Ge2S3Te (Pm) was studied in r²SCAN, where its density of states within about 0.2 eV of the Fermi energy equals 0.236 states/eV per atom.
K$_{2}$H$_{2}$S (C2/c, #15) was studied in r2SCAN+SOC, where its CBM effective mass equals 0.76 m0.
sodium orthotantalate (C2/m, #12) was studied in PBEsol, where its K$_{0}$ equals 83 GPa.
TaRh2 (Cmcm) (-3.6% biaxial strain in the (010) plane) was studied in HISS, where its volume per atom equals 14.3 A^3/atom.
Within LDA, rutile-type zirconium oxide (P4$_{2}$/mnm, #136) (at 8 GPa) is found to have a computed minimum vertical band gap of 3.608 eV. Measurements on ZrO2 (monoclinic, P21/c) at ambient pressure find a smallest direct gap of 5.3 eV (electron energy loss spectroscopy).
Within AM05, TiMnIr$_{8}$ (P4/m, #83) (remark: doubtful: it includes the strain energy of another functional's geometry) is found to have a ΔH$_{f}$ of -0.27 eV atom⁻¹.
Li$_{3}$SbSe$_{4}$ (P$\bar{4}$3m, #215) was studied in PBEsol, where its wavenumber of the lowest-lying optical phonon at the Brillouin zone centre (negative if imaginary) equals 58.15 cm-1, its directionally averaged lattice thermal conductivity κ$_{L}$ at 300 K equals 1.827 W/(m K) and its Tr(κ$_{L}$)/3 at 300 K with zero isotopic mass variance equals 1.850 W/(m K).
Within r²SCAN, aluminium oxide (P6$_{3}$/mmc, #194) (at 12 GPa) is found to have a computed energy band gap of 5.69 eV. Experimentally, Al2O3 (phase not stated) at ambient pressure has a band gap of 9.0 eV (bulk).
K$_{2}$PtS$_{2}$ (Immm, #71) was studied in HSE06, where its ΔH$_{f}$ equals -1.09 eV atom⁻¹.
Zn$_{2}$GaAl$_{3}$O$_{8}$ (R$\bar{3}$m, #166) (under biaxial strain of +1.2% in the (0001) plane) was studied in PET-MAD-S 1.6 (machine-learned potential), where its volume per atom equals 9.8 A^3/atom.
Within PBEsol, Ni2Al (Cmc21) is found to have a wavenumber of the lowest-lying optical phonon at the Brillouin zone centre (negative if imaginary) of 83.16 cm-1.
Within r2SCAN+rVV10, YHBrI (P6$_{3}$mc, #186) is found to have a volume per atom of 24.3 A^3/atom.
lead(II) telluride (P4$_{2}$/mnm, #136) (fixed HgTe cell) was studied in LDA, where its computed energy band gap equals 0.00 eV. In experiments on unstrained PbTe (Fm-3m), the band gap is 0.32 eV (298 K).
HfV2S4Se2 (P-3m1) was studied in r²SCAN, where its computed energy band gap equals 0.00 eV.
In3AlSe6 (R3) (on the lattice of In3AlS6) was studied in r²SCAN, where its mean NN distance equals 2.476 Å and its mean distance d$_{avg}$ of the 4 nearest atoms from the Se site equals 2.591 Å.
Cd$_{3}$Sn (Pm$\bar{3}$m, #221) was studied in PET-OMat-S (machine-learned potential), where its volume per atom equals 24.6 A^3/atom.